PtB in No. 194
functional: optB88-vdW
theoretical energy band gap: 0.00 eV

InNbO4 in Cmmm
functional: GW (G0W0 from PBEsol)
theoretical energy band gap: 3.46 eV

ZnHgCdSe<sub>3</sub> in No. 44, ε_[100] = -2.25%, uniaxial
functional: PBEsol+D3(BJ)+U
remark: doubtful: the gap is so narrow that the bands may be crossed or inverted
theoretical energy band gap: 0.06 eV

TaLuO<sub>4</sub> in No. 115
functional: r²SCAN
theoretical energy band gap: 2.51 eV

Re2Se3S, sheet
functional: MS2
theoretical energy band gap: 0.00 eV

ZrHfPb<sub>2</sub>O<sub>6</sub> in No. 123, at a pressure of 4 GPa
functional: LDA
theoretical energy band gap: 2.36 eV

Nb<sub>2</sub>TaK<sub>3</sub>O<sub>9</sub> in No. 65, +1% strain along [010], no Poisson relaxation
functional: PBEsol
theoretical energy band gap: 1.63 eV

CuLiBr<sub>2</sub> in No. 123, in the unit cell of LiCuCl<sub>2</sub>
functional: PBE
theoretical energy band gap: 0.00 eV

Hf<sub>2</sub>LaKO<sub>6</sub> in No. 12
functional: HSE06@PBE
theoretical energy band gap: 5.28 eV

VNbO<sub>5</sub> in No. 8, under biaxial strain of +1.6% in the (001) plane
functional: GW (G0W0 from PBE)
theoretical energy band gap: 3.05 eV

Cd<sub>8</sub>Se<sub>3</sub>Te<sub>5</sub> in No. 6, ordered, space group Pm, 33% unlike pairs
functional: LDA
theoretical energy band gap: 0.18 eV

cinnabar-type HgSe in P3221
functional: HSE06
theoretical energy band gap: 1.19 eV
observed: HgSe (F-43m): band gap = 0.0 eV (zero-gap material)

Rb2Au2I3Cl3 in Fmm2, on the lattice of Cs2Au2I3Cl3
functional: HSE06@PBE
theoretical energy band gap: 1.01 eV

wurtzite InAs
functional: HSE06
theoretical energy band gap: 0.23 eV
observed: InAs (wurtzite, P63mc): band gap = 0.48 eV (nanostructure, 10 K, polarized photocurrent spectroscopy)

MnFe2Ni3 in P4/mmm
functional: rSCAN
theoretical energy band gap: 0.00 eV

altaite (PbTe), under biaxial strain of -1% in the (110) plane
functional: PBE0@PBE
theoretical energy band gap: 1.54 eV
observed: unstrained PbTe (rock salt, Fm-3m): band gap = 0.32 eV (300 K, earlier experiment)